Simulation summary

Janus SnSSe by PBE+D3(BJ) -> average volume per atom 24 A^3/atom
In2Ga5AlN8 (space group P3m1) by GFN1-xTB (tight binding) -> average volume per atom 14 A^3/atom
YScO3 (space group R-3c), at 3 GPa by DFT-r2SCAN -> average volume per atom 12 A^3/atom
6H-SiC (space group P63mc), started as P63mc by DFT-PBEsol -> average volume per atom 10 A^3/atom; vs measured: volume = 10.36 Å³/atom (6-layer polytype, diffraction)
Zr2CSi (space group R-3m), at 2 GPa by DFT-PBEsol -> average volume per atom 16 A^3/atom
SnGeSiS6 (space group Cc) by DFT-r2SCAN -> average volume per atom 25 A^3/atom
Al2Ni5Pt (space group R-3m), pressure: 6 GPa by EAM (force field) -> average volume per atom 12 A^3/atom
CoGa3 (space group P42/mnm), +1% uniaxial strain along [100] by SevenNet-l3i5 (machine-learned potential) -> average volume per atom 16 A^3/atom; vs measured: unstrained CoGa3 (P42/mnm): volume = 15.64 Å³/atom (diffraction)
Ag2WZrS4 (space group P3m1), pressure: 1 GPa by DFT-PBE -> average volume per atom 19 A^3/atom
Ga4NSb3 (space group P-43m) by DFT-PBEsol -> average volume per atom 23 A^3/atom
4H-zinc(II) sulfide, initial structure: P63mc by DFT-PBEsol -> average volume per atom 19 A^3/atom; vs measured: volume = 19.81 Å³/atom (4-layer polytype, diffraction)
Ni2Co3Si10 (space group Immm), (001) biaxial strain, ε = +1% by DFT-PBEsol -> average volume per atom 13 A^3/atom
ordered NbS0.5SeTe0.5 (space group P3m1), P3m1 atomic arrangement with 19% mixed pairs by r2SCAN+D3(BJ) -> average volume per atom 23 A^3/atom
FeSi-type ruthenium monosilicide, (110) biaxial strain, ε = -0.75% by MACE-MPA-0 (machine-learned potential) -> average volume per atom 13 A^3/atom
GeSi2P4 (space group P21/m), +1.2% biaxial strain in the (100) plane by PET-OMat-S (machine-learned potential) -> average volume per atom 23 A^3/atom
Ga3Al4P2As5 (space group Cm), -3% biaxial strain in the (010) plane by DFT-PBEsol -> average volume per atom 21 A^3/atom
Ti2SrEuO6 (space group I-42m), (100) biaxial strain, ε = -1% by DFT-PBEsol -> average volume per atom 12 A^3/atom
WCu2S2Se2 (space group Fmm2), uniaxial strain ∥ [010]: +0.8% by PBE+D3(BJ) -> average volume per atom 22 A^3/atom
Ir3Hf (space group Pm-3m) by DFT-PBE -> average volume per atom 16 A^3/atom; vs measured: volume = 15.23 Å³/atom (diffraction)
copper(II) oxide (space group P63mc) by PET-OMat-S (machine-learned potential) -> average volume per atom 12 A^3/atom; vs measured: CuO (C2/c): volume = 10.13 Å³/atom (diffraction)
WHf4C5 (space group R-3m), uniaxial strain ∥ [0001]: +1.6% by PET-MAD-S 1.6 (machine-learned potential) -> average volume per atom 12 A^3/atom
Ca2BiTaO6 (space group Pmm2) by revPBE -> average volume per atom 18 A^3/atom
CoRu2Sc3Ge3 (space group Amm2) by DFT-PBE -> average volume per atom 16 A^3/atom
GaIn2N3 (space group P-3m1), (10-10) biaxial strain, ε = +0.75% by DFT (LDA) -> average volume per atom 11 A^3/atom
SnAgCa2 (space group Amm2), uniaxial strain ∥ [001]: -2.4% by DFT-PBE -> average volume per atom 28 A^3/atom
Cu3AsSe4 (space group I-42m), at 6 GPa by DFT (LDA) -> average volume per atom 19 A^3/atom
VAlTe4 (space group P-6m2) by PBE+D3(BJ) -> average volume per atom 25 A^3/atom
Ti2ZrN3 (space group P-3m1), P3m1 atomic arrangement with 33% mixed pairs by PET-OMat-S (machine-learned potential) -> average volume per atom 10 A^3/atom
cobalt monoxide (space group I-4m2) by SevenNet-0 (machine-learned potential) (remark: doubtful) -> average volume per atom 12 A^3/atom; vs measured: CoO (Fm-3m): volume = 9.68 Å³/atom (diffraction)
Ge2Si (space group Imm2) by DFT-PBEsol -> average volume per atom 22 A^3/atom
In2Ga3P5 (space group R3m) by PET-OMAD-S (machine-learned potential) -> average volume per atom 22 A^3/atom
PtNbSe4 (space group P21/m) by rev-vdW-DF2 -> average volume per atom 22 A^3/atom